PET-OMat-S (machine-learned potential) run on HfMnPdRh (#216) finished: E_form = -0.55 eV/atom
HSE12s run on MgCdZnS3 (#160), uniaxial ε_[11-20] = +2%, ε⊥ = 0 finished: calculated energy gap = 2.90 eV
HSE06 run on Ti3WN2 (Imm2) (remark: doubtful: the average over energy may be far from the value at the Fermi level itself, and can even change the other way) finished: D(E) averaged from about 0.2 eV below to about 0.2 eV above EF = 0.454 states/eV per atom
LDA run on Mn2FeSn (F-43m) (remark: doubtful) finished: V/N = 12.4 A^3/atom
r2SCAN run on ordered Ga0.5Al0.5P (#160), at a pressure of 1.5 GPa finished: volume change = -1.603 %
SevenNet-0 (machine-learned potential) run on MgZrCuAg (#216) finished: longitudinal wave speed cL in a polycrystal = 4.275 km/s, transverse elastic wave velocity in the polycrystal = 1.909 km/s, Debye temperature (elastic) = 245.0 K
PBEsol run on CaGeO3 perovskite (#62) finished: calculated energy gap = 2.34 eV
r2SCAN run on WMnRuAl (#216) finished: E_form = -0.28 eV/atom
MS-B86bl run on ordered Ga0.25Al0.75As (#164) finished: E_form = -0.20 eV/atom
PBEsol run on Li2ZnCl4 (P-42m) (remark: doubtful: two programs disagree under PBEsol) finished: max. Γ phonon freq. (computed cell) = 364.0 cm⁻¹
PET-OMat-S (machine-learned potential) run on AlPtNiZn (#119) finished: V/N = 13.4 A^3/atom
rigid-ion Morse (force field) run on rutile GeO2, sheared by +4.5% between the [001] and [100] axes (remark: without LO-TO splitting) finished: maximum zone-center phonon frequency (no LO-TO splitting) = 978 cm⁻¹ [observed: unstrained GeO2 (rutile-type, P42/mnm): highest zone-centre phonon 873 cm⁻¹ (300 K, micro-Raman spectroscopy)]
PBEsol run on MnNiAl2 (#65) finished: mass density = 5.717 g/cm^3, mean nearest-neighbor separation = 2.497 Å, mean bond length at the Ni site for 8-fold coordination = 2.476 Å
HSE06 run on ordered Sc0.5In0.5N (#166), at a pressure of 2 GPa finished: calculated smallest direct gap = 3.917 eV
r2SCAN run on AgCNS (#15), at a pressure of 12 GPa finished: V/N = 13.9 A^3/atom [observed: AgCNS (C2/c) at ambient pressure: volume 17.71 Å³/atom (diffraction)]
r2SCAN+rVV10 run on V3Se2 (#139) finished: cell parameter a = 3.159 Å, unit cell dimension c = 16.38 Å, mass density = 6.311 g/cm^3, mean nearest-neighbor separation = 2.537 Å, mean bond length at the V site for 10-fold coordination = 2.655 Å
PBEsol run on CsNa2Au3 (P4/mmm) finished: V/N = 25.3 A^3/atom
PBEsol run on BaPtZn2Sn (#107) finished: second-order elastic constant C33 = 98.33 GPa, second-order elastic constant C44 = 23.66 GPa, ħω_p (directional average) = 4.145 eV, ab-plane unscreened plasma frequency = 4.123 eV, free-carrier plasma energy in the c direction = 4.188 eV, ⟨ρλ⟩ (orientational average) = 18.60 10⁻¹⁶ Ω m²
r2SCAN run on SiO2 (#182), uniaxial strain ε = +1.6% along [0001] finished: energy relative to the unstrained structure = 2.861 meV atom⁻¹, tension-positive uniaxial stress = 3.696 GPa
optB88-vdW run on La2Ir2Ni (#12) finished: calculated energy gap = 0.00 eV
r2SCAN run on CdZnSSe (#187) (remark: without LO-TO splitting) finished: maximum zone-center phonon frequency (no LO-TO splitting) = 263 cm⁻¹
r2SCAN run on KAuS2 (P4/mbm) finished: E_form = -0.72 eV/atom
r2SCAN run on AgInSeTe (#160) finished: V/N = 31.1 A^3/atom
LDA run on Ti3RePd2 (#123) finished: D(E) averaged from about 0.2 eV below to about 0.2 eV above EF = 0.951 states/eV per atom